DFT results

| Formula | Space group | System | measured | Functional | Remark | Result |
|---|---|---|---|---|---|---|
| AlBNAs | P3m1 | - | - | rev-vdW-DF2 | - | lowest ω_opt(Γ) (< 0 if imaginary) -32.47 cm⁻¹ |
| Cu3Au-type ZnPt₃ | - | - | volume 14.75 Å³/atom (diffraction) | CHGNet 0.3.0 (machine-learned potential) | - | V/N 15.2 Å³ per atom |
| NaAs | P212121 | at 2 GPa | - | LDA | - | hole effective mass (harmonic mean over directions) 0.566 m_e |
| SnSi3 | Fmm2 | +1% uniaxial strain along [001] | - | LDA | without LO-TO splitting | ω_max(Γ) 482 cm⁻¹ |
| MoK₂Cl₃Br₃ | R3m | uniaxial strain ∥ [0001]: -2.25% | - | PET-OMat-S (machine-learned potential) | - | E_strain 0.899 meV/atom; axial stress under uniaxial loading (tensile positive) -0.410 GPa |
| magnesium zinc oxide (MgZn₂O₃) | P3m1 | -3% isotropic strain within the (101̄0) plane | - | MACE-MPA-0+D3(BJ) (machine-learned potential) | - | E_strain 11.42 meV/atom; average in-plane normal stress (+ tensile, − compressive) -4.939 GPa |
| tantalum titanium carbide (Ta₄Ti₃C₇) | Cm | -1% isotropic strain within the (001) plane | - | SevenNet-0 (machine-learned potential) | - | E_strain 3.010 meV/atom; average in-plane normal stress (+ tensile, − compressive) -4.521 GPa |
| Li4GeSiP4 | Amm2 | - | - | PBE | - | DOS near E_F (about ±0.2 eV) 0.205 states/eV per atom |